Simulation summary

When cubic lanthanum(III) hydride(110) (5.8 Å slab) is calculated with GGA-PBEsol, the EA is 1.6 eV.
We ran PBE+D3(BJ) on the (101) surface of rutile SnO2 (P42/mnm) (10.8 Å film) and found that its EA is 6.6 eV. In the lab, SnO2 (rutile, P42/mnm) shows an electron affinity of 4.5 eV (approximate, from conduction band minimum versus vacuum).
We ran optB88-vdW on a sheet of AlCl3 (C2/m) (3 layers) and found that its EA is 2.9 eV.
We ran GGA-PBEsol on HfNa₂O₄Zn(010) (C2/m) (7.8 Å slab) and found that its EA is 2.5 eV.
When a neutral Te vacancy defect (Vac_Te) (site 4 of 4) in a sheet of Bi₂SSb₂SeTe₄ (cell size N_atoms = 20) is calculated with GGA-PBE (remark: doubtful), the EA is 5.0 eV.
We ran DFT-LDA on the (110) surface of BNbO4 (I41/amd) (6.5 Å film) and found that its EA is 5.4 eV.
We ran PBE+D3 on a freestanding sheet of In₂SSe (R3m) (1 ML) (remark: doubtful) and found that its EA is 4.4 eV.
When calcium hydride chloride(11-20) (P6₃/mmc) (3.8 Å slab) is calculated with PBE+D3(BJ), the EA is 2.5 eV.
When a freestanding sheet of SbScSeTe₂ (R3m) (1 ML) is calculated with GGA-PBE (remark: doubtful), the EA is 4.8 eV.
When a sheet of monoclinic InSe (C2/m) (4 layers) is calculated with HSE06@PBE, the EA is 3.9 eV. Experimentally, InSe (layered, R3m) has an electron affinity of 4.45 eV (few layers).
When a sheet of orthorhombic Sb2Se3 (Pnma) (2 layers) is calculated with HSE06@PBE, the EA is 4.1 eV. In experiments on Sb2Se3 (Pnma), the electron affinity is 4.15 eV.
We ran DFT-LDA on the (11-20) surface of wurtzite MgO (P63mc) (5.0 Å film) and found that its EA is 3.0 eV. In the lab, MgO (Fm-3m) shows an electron affinity of 1 eV.
We ran GGA-PBE on zirconium titanate(100) (P2₁) (9.7 Å slab) and found that its EA is 4.4 eV.
When the (110) surface of vacancy-ordered double perovskite Cs2PtBr6 (Fm-3m) (15.0 Å film) is calculated with PBE0@PBE, the EA is 4.5 eV.
We ran DFT-LDA on a sheet of WSeS (C2/m) (2 layers) and found that its EA is 4.0 eV.
When chalcopyrite copper indium selenide(110) (I-42d) (4.2 Å slab) is calculated with GGA-PBEsol, the EA is 4.1 eV. Measurements on CuInSe2 (chalcopyrite, I-42d) find an electron affinity of 4.7 eV.